According to r2SCAN+rVV10, monoclinic Rb2SrPaTe4 (space group P2/m, No. 10) has a theoretical E_g of 0.83 eV.

At the HSE06 hybrid DFT level, tetragonal SrNi2P2 (space group P4/nmm, No. 129) shows a theoretical E_g of 0.00 eV. Measurements on SrNi2P2 (Immm) find a band gap of 0 eV (a metal, no gap).

At the HSE06 hybrid DFT level, monoclinic Ce2NdTb3N6 (space group C2/m, No. 12) (remark: 4f levels left out) shows a theoretical E_g of 0.00 eV.

At the r2SCAN+rVV10 level, monoclinic Cs2Cd2Te2Se (space group C2/m, No. 12) shows a theoretical E_g of 1.81 eV.